compound & space group & system & method & remark & result & experimental value \\
\hline
orthorhombic Ga₃PdSc₄ & Pmm2 & neutral scandium vacancy (next to 3 Ga and 4 Pd), relative to the pure elements, supercell of 32 atoms & GGA-PBEsol & - & ΔE_f 3.14 eV & - \\
Sm3InN & Pm-3m & Tl substituting for In, 1 in 8 & HSE06 & - & total magnetic moment per cell 128.6 μB; maximum local spin moment 5.163 μB & - \\
tetragonal Bi₂Ca₄O & I4/mmm & bismuth-site silicon, on 1 of 10 sublattice sites & r²SCAN & - & calculated largest eigenvalue gap in the neighborhood of the Fermi level 1.096 eV; calculated HOMO-LUMO gap 0.000 eV & - \\
AgZn2GaS4 & - & (100) film, about 11 Å thick ({110} on the underlying tetragonal axes), with Se for the outermost S & HSE06 & - & calculated direct gap E_g,dir 2.353 eV & - \\
hexagonal Cu₄Hf₃Si₂ & P-62m & neutral hafnium on the copper site (12-fold site), relative to the pure elements, supercell of 27 atoms & HSE06 & doubtful: it includes the strain energy of another functional's geometry & ΔE_f 1.72 eV & - \\
monoclinic Ag₃ScAs₂O₇N & Cm & two solute atoms far from each other & HSE06 & - & total magnetic moment per cell 2 μB; maximum local spin moment 0.652 μB & - \\
In2Si2O7 & C2/m & Ti substituting for Si, 1 in 6 & PBEsol+DMFT & - & largest long-lived d-shell local moment in the paramagnetic state 0.000 μB; max. d-shell μ_inst 1.198 μB & - \\
hexagonal IrMn₃Nb₂ & P6₃/mmc & neutral manganese on the niobium site, relative to the pure elements, supercell of 36 atoms & r²SCAN & doubtful: the cells may be in different spin or electronic states, so their differences needn't come from the stated change & ΔE_f -0.99 eV & - \\
rhombohedral AlCuRu₄Mo₂ & R-3m & neutral molybdenum vacancy, supercell of 32 atoms & r²SCAN+SOC & - & electronic density of states near the Fermi level (within about 0.4 eV) 0.548 states/eV per atom & - \\
Ni7Au2 & P-31m & - & HSE06 & - & electronic density of states near the Fermi level (within about 0.4 eV) 0.296 states/eV per atom; spin polarization near the Fermi level -41.08 %; maximum local spin moment 0.961 μB & - \\
cubic aluminum antimonide & F-43m & aluminum-site sodium, on 1 of 16 sublattice sites & LDA & doubtful: the moment doesn't fit the electron count, so bands are partly filled on this k-mesh & calculated largest eigenvalue gap in the neighborhood of the Fermi level 0.978 eV; calculated HOMO-LUMO gap 0.000 eV & undoped AlSb (F-43m): band gap = 1.6 eV \\
triclinic Ag₃Rb₃SbSe₈ & P1 & dopants on nearby sites & r²SCAN & - & d_min(Sb–Sb) 2.744 Å & - \\
rhombohedral InCuPd₂Sc₄ & R-3m & (10-10) slab, slab thickness = 6.8 Å & GGA-PBEsol & - & surface energy γ 1.46 J/m2 & - \\
Fe2GaSi & P4/mmm & - & GGA-PBEsol & - & electronic density of states near the Fermi level (within about 0.4 eV) 0.842 states/eV per atom; maximum local spin moment 0.000 μB & - \\
tetragonal Fe₄YAs₂ & P4₂/mnm & arsenic-site silicon, on 1 of 8 sublattice sites & SOGGA & - & electronic density of states near the Fermi level (within about 0.4 eV) 0.965 states/eV per atom; spin polarization near the Fermi level -36.33 %; maximum local spin moment 2.288 μB & - \\
monoclinic dibarium trisilicate & P2₁/c & (001) slab, slab thickness = 13.9 Å & PBEsol+D3(BJ) & - & ionisation energy 3.48 eV & - \\